{"compound": "tetragonal GaPt₂TiCa", "space_group": "I4̄m2", "method": "PBEsol+DMFT", "calculated energy band gap [eV]": 0.00}
{"compound": "tetragonal In₃Mg", "space_group": "I4/mmm", "system": "with the lattice vectors of TiIn₃", "method": "HISS", "calculated energy band gap [eV]": 0.00}
{"compound": "Hf2ScN", "space_group": "P63/mmc", "method": "TASK", "calculated energy band gap [eV]": 0.00}
{"compound": "orthorhombic Ta₃TiSi₂", "space_group": "Fmm2", "system": "+1.5% biaxial strain parallel to (001)", "method": "DFT (PBEsol)", "calculated energy band gap [eV]": 0.00}
{"compound": "orthorhombic Au₃Nb₂", "space_group": "Immm", "method": "HSE06 hybrid DFT", "calculated energy band gap [eV]": 0.00}
{"compound": "TiSSe", "space_group": "Pmn21", "system": "on the lattice of SnSSe", "method": "HSE06+D3(BJ)", "calculated energy band gap [eV]": 1.09}
{"compound": "monoclinic HgMnCl₂", "space_group": "C2/m", "system": "+0.8% biaxial strain parallel to (010)", "method": "HSE06 hybrid DFT", "remark": "doubtful: it relaxed to a cell whose proportions differ from the given one's by over 8%", "calculated energy band gap [eV]": 2.65}
{"compound": "tetragonal ZrCu₄Te₄", "space_group": "I4̄2m", "method": "r2SCAN meta-GGA", "calculated energy band gap [eV]": 1.37}
{"compound": "tetragonal RbN₃ (rubidium azide)", "space_group": "I4/mcm", "system": "with the lattice vectors of CsN₃", "method": "HISS+SOC", "calculated energy band gap [eV]": 5.73}
{"compound": "NaSe", "space_group": "P63/mmc", "method": "SOGGA11-X", "calculated energy band gap [eV]": 3.30}
{"compound": "ZrRuIrIn", "space_group": "I-4m2", "method": "optB86b-vdW", "calculated energy band gap [eV]": 0.00}
{"compound": "tetragonal ZnCdTl₂F₆", "space_group": "P4/mmm", "method": "HSE06 hybrid DFT", "calculated energy band gap [eV]": 5.13}
{"compound": "tetragonal Zn₂MgO₃", "space_group": "I4̄m2", "measured": "Zn2MgO3 (alloy, P63mc): band gap 3.99 eV (film, optical transmission)", "method": "BLYP", "calculated energy band gap [eV]": 1.66}
{"compound": "trigonal In₂Au₂MgBa", "space_group": "P3̄m1", "method": "HSEsol", "calculated energy band gap [eV]": 0.00}
{"compound": "RbLuTe2", "space_group": "P63/mmc", "method": "DD-PBE0", "calculated energy band gap [eV]": 2.21}
{"compound": "rhombohedral YCd₂SbO₆", "space_group": "R3", "method": "M05-2X", "calculated energy band gap [eV]": 6.94}
{"compound": "tetragonal AlB₂N₂P", "space_group": "I4̄m2", "system": "+3% [110] uniaxial strain, lateral dimensions fixed", "method": "DFT-LDA", "calculated energy band gap [eV]": 1.07}
{"compound": "monoclinic In₃AlPAs₃", "space_group": "Cm", "method": "HSE06 hybrid DFT", "calculated energy band gap [eV]": 0.00}
{"compound": "tetragonal VGeW", "space_group": "I4mm", "method": "WC", "calculated energy band gap [eV]": 0.00}
{"compound": "rhombohedral InScN₂", "space_group": "R3̄m", "system": "at a pressure of 5 GPa", "method": "WC", "calculated energy band gap [eV]": 1.86}
{"compound": "trigonal AlGa₂N₃", "space_group": "P3m1", "system": "+3% [0001] uniaxial strain, lateral dimensions fixed", "measured": "AlGa2N3 (alloy, P63mc): band gap 4.09 eV (film, photoluminescence peak)", "method": "DD-RSH-CAM", "calculated energy band gap [eV]": 3.75}
{"compound": "orthorhombic BiSbIn₂O₆", "space_group": "Pmn2₁", "system": "uniaxial strain ∥ [001]: -1%", "method": "SCAN+rVV10", "calculated energy band gap [eV]": 2.42}
{"compound": "SrS2", "space_group": "I4/mcm", "system": "at 4.5 GPa", "measured": "SrS2 (C2/c): band gap 2.47 eV (nanostructure, diffuse reflectance)", "method": "MN15-L", "calculated energy band gap [eV]": 1.92}
{"compound": "tetragonal InPS₄", "space_group": "I4̄", "system": "uniaxial strain ∥ [001]: +1.5%", "measured": "unstrained InPS4 (I-4): band gap 3.44 eV", "method": "DFT (PBEsol)", "calculated energy band gap [eV]": 2.25}